Computed values

Within LDA, intermetallic Pd2Au2In3Sn [Amm2] (+2.4% uniaxial strain parallel to [001]) is found to have a volume per atom of 19 Å³ per atom.

Within SevenNet-0 (machine-learned potential), KLaRu2O6 (potassium lanthanum ruthenium oxide) [P4/mmm] is found to have a volume per atom of 13 Å³ per atom.

Within PBEsol, caesium germanium iodide [P4/mbm] (remark: doubtful: differences from other cells or methods may come from unequal k-meshes, smearings or other settings) is found to have a volume per atom of 40 Å³ per atom. As measured, CsGeI3 (R3m) has a volume of 42.79 Å³/atom (293 K, diffraction).

Within PBE+D3(BJ), ordered WReS3.5Se0.5 [P3m1] is found to have a volume per atom of 17 Å³ per atom.